zinc(II) selenide (space group Pmmn, orthorhombic) by HSE12s → theoretical band gap 2.58 eV [measured: ZnSe (phase not stated): band gap = 2.8 eV (77 K)]
Pd4Au5, (100) film, about 8 Å thick ({110} on the underlying cubic axes), with Zn for the outermost Au by GGA-PBEsol → theoretical band gap 0.00 eV
CaYPt4Sn2 (space group P-6m2, hexagonal), (11-20) surface plane, 6.8 Å film by rev-vdW-DF2 → theoretical band gap 0.00 eV
ScHfTi2Sb2 (space group I4mm) by HSE → theoretical band gap 0.00 eV
aluminium arsenate (space group Cmmm, orthorhombic), (100) surface plane, 9.0 Å film by r2SCAN+rVV10 → theoretical band gap 0.00 eV
V11Ru (space group Immm, orthorhombic), (001) surface plane, 12.5 Å film by HSE → theoretical band gap 0.00 eV
TiNiAl6 (space group C2) by HSE → theoretical band gap 0.00 eV
Rb2CdPb (space group Cmcm) by PBEsol+D3(BJ) (remark: doubtful: the result may owe much to the strain of another method's geometry) → theoretical band gap 0.00 eV
Zr5Te4 (space group I4/m, tetragonal), (001) surface plane, 5.7 Å film by HISS → theoretical band gap 0.00 eV
HfAu5 (space group Cmmm, orthorhombic), (010) surface plane, 18.1 Å film by GGA-PBEsol → theoretical band gap 0.00 eV
Mo2Se3Te (space group P2/m, monoclinic), sheet, 1 layer by HSE12s → theoretical band gap 1.78 eV [measured: Mo2Se3Te (alloy, P63/mmc): optical gap = 1.42 eV (1 layer, photoluminescence peak)]
TlHF2 (space group C2/m, monoclinic) by RS-DDH → theoretical band gap 6.48 eV
Zr3Pt2PdZn3 (space group P-62m, hexagonal) by HSE → theoretical band gap 0.00 eV
Ir3Al4 (space group R-3m, rhombohedral), (0001) surface plane, 13.5 Å film by r2SCAN+rVV10+SOC → theoretical band gap 0.00 eV
zirconium orthogermanate (space group P21/c, monoclinic), (010) surface plane, 4.7 Å film by r²SCAN → theoretical band gap 3.47 eV
MgZn2Cd3S2Se4 (space group Cm) by HSE → theoretical band gap 2.16 eV